First-principles data

Task: estimate the r2SCAN with HSE06 band edges result for Cu(Ga) in CuHg2GaS4 (copper mercury gallium sulfide) (space group I-4) (in the growth limit that most favours this defect) (remark: further charges may be stable).
Answer: formation energy with Fermi level in mid gap 0.58 eV

Task: estimate the r²SCAN result for indium triphosphide (InP3) (space group R-3m).
Answer: volume 20 Å³ per atom
When it is measured, the volume is 19.79 Å³/atom (diffraction).

Task: estimate the r²SCAN result for a random solid solution of Cu2Cd0.25Zn0.75GeSe4 (space group I-42m).
Answer: volume 22 Å³ per atom

Q: What does r2SCAN+rVV10 give for the (100) face of Sr-Al-Bi compound Sr3Al2Bi4 (space group C2/c) (Al termination above Bi)?
A: The outer atoms move out from slab middle (Al) is -0.67 Å.